Within DFT-r2SCAN, Ca7LaPt2 (No. 5) is found to have a mean ε2 of the transitions between bands from 800 to 2500 nm of 36.3, a mean absorption of a small sphere in water from 700 to 1350 nm of 6.5 μm² per μm³ and a mean absorption of a small sphere in water from 400 to 700 nm of 55.7 μm² per μm³.

Within r2SCAN+rVV10, scheelite-type YVO4 is found to have a volume of 11.7 Å³/atom. When YVO4 (I41/amd) is measured, the volume is 13.28 Å³/atom (diffraction).

Mg4MnTe4S (No. 82) was studied in derived from displacements and Berry phases for the dielectric response (r2SCAN+rVV10), where its mean frequency of the polar vibrations equals 243 cm⁻¹.

Within r2SCAN+rVV10, K2Cd2W2Te4Br3Cl3 (No. 146) is found to have a net magnetic moment of 0.00 μB/atom.

Within r2SCAN+rVV10, LuZn2AuTe4 (No. 160) is found to have a volume of 28.9 Å³/atom.

Ca2SbI (No. 160) was studied in Meep, on r2SCAN with the gap of HSE06, where its wire-grid extinction ratio at 193 nm equals 24.5 dB and its wire-grid transmittance at 193 nm equals 28 %.

Within DFT-r2SCAN, Fe3GaAl (R-3m) is found to have a density of 6.43 g/cm³, an energy above competing phases of 110 meV/atom, a cohesive energy of 4.16 eV/atom and a states at Fermi level of 0.47 per eV per atom.

Within r2SCAN+DMFT at 600 K with a fixed double counting, CsFe3Te3 (No. 147) (double counting: fixed, bands: r2scan, kelvin: 600) is found to have a resistivity's change with a tenth of the assumed scattering rate of 2 %, a paramagnet's power factor at 600 K by DMFT of 0.2 μW/(cm K²) and a paramagnet's electronic thermal conductivity at 600 K by DMFT of 2.2 W/(m K).

Lu4GeAs3 (No. 221) was studied in r2SCAN, from the Fermi surface, where its mean plasma frequency equals 3.53 eV.

Within r2SCAN+rVV10, In2TeS4 (I4/m) is found to have a formation energy of -0.50 eV/atom.

Within r2SCAN+rVV10, Be2GeSe4 (I-4) is found to have a bulk modulus of 59 GPa.

GaGeO2N (No. 12) was studied in DFT-r2SCAN, where its density equals 5.89 g/cm³ and its cohesive energy equals 4.73 eV/atom.

pentlandite Co9S8 was studied in r2SCAN+rVV10, where its net magnetic moment equals 0.00 μB/atom.

Within r2SCAN+rVV10, K2ZnTe2 (No. 72) is found to have a computed band gap of 2.33 eV. In experiments on it, the band gap is 3.0 eV (powder, optical).

Within DFT-r2SCAN, Al2Ge2O7 (No. 15) is found to have an electronic permittivity by r2SCAN of 2.96.

Within DFT-r2SCAN, YBiAl2O6 (No. 31) is found to have a volume of 10.5 Å³/atom.

Within Boltzmann equation in PET-MAD, on a structure that the potential relaxed and DFT didn't, Ba2MgMoO6 (No. 225) (temperature: 300) is found to have a mean lattice thermal conductivity at 300 K by the Boltzmann equation in a learned potential of 7.41 W/(m K), a lattice thermal conductivity in its best direction at 300 K by the Boltzmann equation in a learned potential of 7.41 W/(m K), a lattice thermal conductivity in its worst direction at 300 K by the Boltzmann equation in a learned potential of 7.41 W/(m K), a ratio of the best direction's lattice thermal conductivity to the worst's at 300 K by the Boltzmann equation in a learned potential of 1.00, a mean lattice thermal conductivity with one isotope of each element at 300 K by the Boltzmann equation in a learned potential of 7.49 W/(m K) and a mean width of the phonons, as a share of their frequency, at 300 K by the Boltzmann equation in a learned potential of 1.71 %.

ZnGa2GeO6 (No. 146) was studied in DFT-r2SCAN, where its density equals 6.44 g/cm³, its energy above competing phases equals 73 meV/atom and its cohesive energy equals 4.69 eV/atom.

Within DFT-r2SCAN, Ba4Si4C3 (P21) is found to have a volume of 26.1 Å³/atom.

Ba9Cd4Sb8Te (No. 55) (temperature: 300) was studied in Boltzmann equation in PET-MAD, on a structure that the potential relaxed and DFT didn't, where its mean lattice thermal conductivity at 300 K by the Boltzmann equation in a learned potential equals 0.35 W/(m K), its lattice thermal conductivity in its best direction at 300 K by the Boltzmann equation in a learned potential equals 0.48 W/(m K), its lattice thermal conductivity in its worst direction at 300 K by the Boltzmann equation in a learned potential equals 0.27 W/(m K), its ratio of the best direction's lattice thermal conductivity to the worst's at 300 K by the Boltzmann equation in a learned potential equals 1.74, its mean lattice thermal conductivity with one isotope of each element at 300 K by the Boltzmann equation in a learned potential equals 0.35 W/(m K) and its mean width of the phonons, as a share of their frequency, at 300 K by the Boltzmann equation in a learned potential equals 6.41 %.

tetragonal BaC2 (No. 139) was studied in r2SCAN+rVV10, where its net magnetic moment equals 0.00 μB/atom.

Li2TiS3 (No. 12) was studied in DFT-HSE06, where its complexity factor of the electrons in HSE06 equals 2, its electron mass in HSE06, in the lightest direction equals 0.45 mₑ, its electron mass in HSE06, in the heaviest direction equals 6.49 mₑ, its least vertical distance from the electrons' band to the next, near its edge, in HSE06 equals 0.28 eV, its assured complexity factor of the electrons in HSE06 equals 2 and its assured density-of-states mass of the electrons in HSE06 equals 1.52 mₑ.

BeGa2O4 (No. 122) was studied in r2SCANh, where its computed band gap equals 4.57 eV.

Within DFT-HSE06, Pb4Hf3TiO12 (No. 7) is found to have a computed band gap of 3.58 eV.

Within DFT-r2SCAN, Sr2Nb5O9 (P4/mmm) is found to have a bulk modulus of 198 GPa.

Within G0W0@HSE06, PtTiO4 (No. 65) (start: HSE06) is found to have a least direct gap by G0W0 from HSE06 of 1.73 eV and an excess of the least direct gap over the band gap by G0W0 from HSE06 of 0.00 eV.

Within r2SCAN+rVV10, Pd4Au6Po4Te7 (No. 12) is found to have a bulk modulus of 88 GPa.

Within G0W0@r2SCAN, Zn3Al (No. 123) is found to have a lifetime of electrons at 2 eV by G0W0 of 18.0 fs, an inelastic mean free path of electrons at 2 eV by G0W0 of 29.1 nm, an inelastic mean free path of electrons at 5 eV by G0W0 of 5.6 nm, a lifetime of holes at 2 eV by G0W0 of 11.9 fs and an inelastic mean free path of holes at 2 eV by G0W0 of 16.1 nm.

Within DFT-r2SCAN, AgHgZnInSeS3 (P1) is found to have a density of 5.67 g/cm³, an energy above competing phases of 41 meV/atom and a cohesive energy of 2.88 eV/atom.

Within DFT-HSE06, YHfONTe (No. 164) is found to have a computed least direct gap of 1.18 eV.

Within DFT-HSE06, LuVIr2Sb2 (No. 122) is found to have a computed least direct gap of 1.73 eV, a density of 11.81 g/cm³ and an energy above competing phases of -20 meV/atom.

Within DFT-r2SCAN, KCuSe4 (No. 198) is found to have a computed band gap of 1.47 eV.